DFT results

Calculations on tetradymite-type Sb2SeTe2 (R-3m) (+1.6% biaxial strain in the (0001) plane, other dimensions held) with PBE+D3(BJ)+SOC yield a computed smallest direct gap of 0.291 eV. In experiments on unstrained Sb2SeTe2 (R-3m), the band gap is 0.34 eV (296 K, optical transmission).

With DFT-HSE06, we obtain for Li2BiSbO4 (Pmma) a computed smallest direct gap of 1.389 eV.